Simulation summary

Q: What does WC give for Pt₄SiSn₃Ti₄ in Pmm2, No. 25 (remark: doubtful: it includes the strain energy of another functional's geometry)?
A: The formation energy per atom is -0.84 eV per atom.

Q: What does DFT-PBEsol give for strontium hexafluoroplumbate in R3̄m, No. 166?
A: The formation energy per atom is -2.66 eV per atom.

Task: estimate the DFT-r2SCAN result for AgLa₂Rh₂ in P2/m, No. 10.
Answer: formation energy per atom -0.62 eV per atom

Q: What does MS2 give for Mg2Y in Fd-3m?
A: The formation energy per atom is -0.10 eV per atom.
Experiment gives Mg2Y (P63/mmc) a formation enthalpy of -42.61 kJ/mol (calorimetry).

Q: What does DFT-HSE06 give for IrRhPt4Al6 in I4/mmm?
A: The formation energy per atom is -1.15 eV per atom.

Q: What does DFT-HSE06 give for AuLuPtRh in Pmmm, No. 47?
A: The formation energy per atom is -0.92 eV per atom.

Q: What does DFT-r2SCAN give for Cr₂MoV₂ in Amm2, No. 38?
A: The formation energy per atom is 0.03 eV per atom.

Q: What does rMS-RPBEl give for Ba3GaO in Pm-3m?
A: The formation energy per atom is -1.09 eV per atom.